DFT results

TiWCN (R3m) | DFT-PBEsol | cell volume per atom 9.9 Å³/atom
yttrium scandate (YScO3) (No. 194), biaxial ε∥ = -1.5%, (0001) plane | PET-OMat-S+D3(BJ) (machine-learned potential) | cell volume per atom 13.3 Å³/atom
indium (In) (No. 141) | PET-OMat-S (machine-learned potential) | cell volume per atom 28.6 Å³/atom [measured: In (I4/mmm): volume = 26.14 Å³/atom (diffraction)]
NiTiSi4 (No. 38), at a pressure of 2 GPa | DFT-r2SCAN | average DOS within approximately ±0.2 eV of the Fermi level 0.509 states/eV per atom
rock-salt aluminum nitride | revPBE+D3(BJ) | polycrystalline shear modulus in the Voigt-Reuss-Hill approximation 256.6 GPa | VRH Young's modulus 584.6 GPa | elastic modulus C11 495.0 GPa | elastic modulus C12 157.6 GPa | elastic modulus C44 339.9 GPa [measured: AlN (P63mc): shear modulus = 131 GPa (ceramic, average over several tests, plate impact tests); AlN (phase not stated): Young's modulus = 320 GPa (298 K, sintered engineering ceramic, bending)]
PdCuAgGe (No. 216) | PET-MAD-S 1.6 (machine-learned potential) (remark: without LO-TO splitting) | ω_max(Γ) 167 cm⁻¹
AlGa2PAs2 (No. 119) | DFT-PBEsol (remark: doubtful) | total (electronic + ionic) dielectric constant 13.4
Mg4SnGeSi2N8 (P1), +0.75% uniaxial strain along [100] | DFT-PBE | largest Sn–ligand distance in the first coordination shell 2.085 Å | average lateral strain -0.166 %
ordered Ge0.75Si0.25O2 (No. 3) | HSE06@PBE | calculated E_gap 4.38 eV
MoSSe (No. 187), -2.4% biaxial strain parallel to (0001), zero out-of-plane strain | PBE+D3(BJ) | average nearest-neighbor distance ⟨dNN⟩ 2.449 Å | shortest Mo–X distance (X in the first shell) 2.395 Å | largest Mo–ligand distance in the first coordination shell 2.502 Å
MnThSe3 (No. 63) | DFT-PBEsol (remark: not the ground state) | calculated E_gap 0.00 eV
zinc-blende GaSb (F-43m), +1.6% uniaxial strain along [001] | PBE+D3 | min. optical phonon freq. at Γ (imag. as negative) 211.7 cm⁻¹